According to r2SCAN meta-GGA, RuCrNb2N2(110) surface in P4mm, tetragonal (4.3 Å film) has a surface energy of 1.94 J m-2.
At the DFT-LDA level, a neutral Sc monovacancy in Sc2Ca2Sb2P in I4/mmm, tetragonal (35-atom cell) shows a density of electronic states g(E) within roughly 0.4 eV on either side of the Fermi level of 0.468 states/eV per atom.
According to vdW-DF-cx, AgPdSc in I4mm, tetragonal (remark: doubtful: it includes the strain energy of another functional's geometry) has a ΔE_f of -0.59 eV/atom.
According to r2SCAN meta-GGA, Zn on the Ga site (site 2 of 3) in ordered In0.5Ga0.5N in Pm, monoclinic (1 in 6) has a calculated largest E_g near the Fermi energy of 0.504 eV and a calculated ε(lowest unoccupied) − ε(highest occupied) of 0.000 eV. In experiments on In0.5Ga0.5N (alloy, wurtzite, P63mc), the band gap is 1.75 eV (film, 295 K, optical absorption).
At the r2SCAN meta-GGA level, Ga on the Zn site (site 1 of 3) in ordered Mg0.25Zn0.75S in Cm, monoclinic (1 in 12) shows an a of 14.30 angstrom, a lattice parameter b of 3.864 angstrom, a cell length c of 6.723 angstrom, an average distance from the dopant site to its 4 nearest neighbors of 2.471 angstrom and a relative change in volume per atom of 1.316 %.
At the HSE06 hybrid DFT level, a neutral Ru monovacancy (next to 12 Ru) in RhRu2 in P-3m1, trigonal (54-atom cell, Rh-rich) (remark: doubtful: it includes the strain energy of another functional's geometry) shows a defect formation enthalpy ΔH_f of 3.07 eV.
At the HISS level, Hf4SiN3 in P63/mmc (remark: doubtful: the k-mesh, or the interpolation on it, may be too coarse) shows a density of electronic states g(E) within roughly 0.4 eV on either side of the Fermi level of 0.302 states/eV per atom.
At the rVV10 level, VCl3 in C2/m shows a cell volume per atom of 22.4 A^3/atom. Experiment gives VCl3 (R-3) a volume of 22.62 Å³/atom (diffraction).
At the r2SCAN+rVV10 level, ZnCd4S4Te in Imm2, orthorhombic (remark: doubtful) shows a reciprocal of the direction-averaged inverse hole effective mass of 0.538 m_e.
According to HSE06 hybrid DFT, the (11-20) surface of BaPtAl2 in R3m (10.9 Å film) has a work function of 3.01 eV.
At the PET-OMAD-S (machine-learned potential) level, a neutral La monovacancy in Sn3Y2La3 in P63/mcm, hexagonal (32-atom cell, from the pure elements) shows a defect formation enthalpy ΔH_f of 1.84 eV.
At the GGA-PBEsol level, neutral interstitial Se in La3CaSe4 in Cmmm, orthorhombic (32-atom cell) shows a density of electronic states g(E) within roughly 0.4 eV on either side of the Fermi level of 0.442 states/eV per atom.
At the r2SCAN meta-GGA level, Mn on the Cu site in Cu2MgBa2 in P4/mbm, tetragonal (25% Mn) shows a density of electronic states g(E) within roughly 0.4 eV on either side of the Fermi level of 0.751 states/eV per atom, a spin polarization near E_F of -6.81 %, a total spin moment m_s of the cell of 4.4 Bohr magnetons and a highest spin magnetic moment among all atomic sites of 4.338 Bohr magnetons.
At the GGA-PBEsol level, the (100) surface of GdCu2Si2 in I4/mmm (7.9 Å film) shows a spin polarization near E_F of -0.49 % and a highest spin magnetic moment among all atomic sites of 6.811 Bohr magnetons.
According to PBEsol+DMFT, Li substituting for Ti in ZrTiTe4 in P2/m (1 in 4) has a largest screened d-shell local moment in the paramagnetic phase of 0.059 Bohr magnetons and a maximum short-time (τ = 0) d-shell moment of 1.524 Bohr magnetons.
According to r2SCAN+rVV10, the (100) surface of Pt2Ni2Cu5Al in C2 (4.2 Å film) has a work function of 5.06 eV.
At the r2SCAN+D3(BJ)+SOC level, PdPtZrMg(110) surface in F-43m, cubic (9.2 Å film) (remark: doubtful: it includes the strain energy of another functional's geometry) shows a surface energy of 1.79 J m-2.
At the GGA-PBEsol level, a neutral Hf vacancy (site 1 of 2) in Hf2Se3 in P21/m (30-atom cell, Se-rich) (remark: doubtful: it relaxed to a cell whose proportions differ from the given one's by over 8%) shows a defect formation enthalpy ΔH_f of -1.17 eV.
At the HSE12 level, CuCa2F8 in C2/m, monoclinic shows a magnetic moment per atom of 0.09 μ_B/atom.
According to GGA-PBEsol, neutral interstitial Ca in PtCa2Sr in Pnma, orthorhombic (32-atom cell) (remark: doubtful) has a total spin moment m_s of the cell of 0.436 Bohr magnetons and a highest spin magnetic moment among all atomic sites of 0.014 Bohr magnetons.
At the HSE06 hybrid DFT level, Pb3S2Se(100) surface in Immm, orthorhombic (8.4 Å film) shows a VBM depth below vacuum of 4.94 eV.
According to r2SCAN meta-GGA, La substituting for Sr in Sr2IrNiO6 in I4/m (1 in 8) (remark: doubtful) has a total spin moment m_s of the cell of 19 Bohr magnetons.
According to r2SCAN meta-GGA, AlV3N in Cmcm, orthorhombic has a θ_D from the mean sound velocity of 555.5 K.
According to r2SCAN meta-GGA, the (100) surface of In2AlN2As in Imm2 (5.5 Å film) has an E_vac − E_CBM of 4.51 eV.
According to DFT-LDA, K2LiRhH6 in Fm-3m has a Hill-averaged Poisson ratio of 0.262, a polycrystalline longitudinal elastic wave velocity v_l of 4.758 km s⁻¹, a shear sound speed (polycrystalline) of 2.703 km s⁻¹ and a θ_D from the mean sound velocity of 400.1 K.
According to PBEsol+DMFT, the (110) surface of Fe5Pt3PdNi in P4mm (3.8 Å film) has a largest screened d-shell local moment in the paramagnetic phase of 2.897 Bohr magnetons and a maximum short-time (τ = 0) d-shell moment of 3.012 Bohr magnetons.
At the r2SCAN+D3(BJ) level, a neutral S monovacancy (site 4 of 4) in TiZr2S4Se2 in Cm, monoclinic (36-atom cell) shows an average outward breathing displacement of the defect's nearest neighbours of 0.362 angstrom and a largest host-atom relaxation distance of 0.372 angstrom.
At the N12 level, Pd4Pt5Ru(101) surface in P4/mmm, tetragonal (10.8 Å film) (remark: doubtful) shows a density of electronic states g(E) within roughly 0.2 eV on either side of the Fermi level of 1.833 states/eV per atom.
According to DFT-LDA, Zr5Ge3O in P-31m, trigonal has a density of electronic states g(E) within roughly 0.4 eV on either side of the Fermi level of 0.448 states/eV per atom.
At the rVV10 level, an ultrathin sheet of TiP2O6F2 in P-3, trigonal (2 layers) shows an energy of cleavage of 0.25 J m-2.
According to r2SCAN+SOC, neutral interstitial Au in AgAu2Nb in Cm, monoclinic (36-atom cell) has a density of electronic states g(E) within roughly 0.4 eV on either side of the Fermi level of 0.475 states/eV per atom.
According to r2SCAN meta-GGA, the (100) surface of Mg4AgCu in I422 (16.2 Å film) has a ⟨d_NN⟩ of 2.725 angstrom, a film thickness t from the outermost nuclear positions of 14.94 angstrom and a shortest interatomic distance of 2.666 angstrom.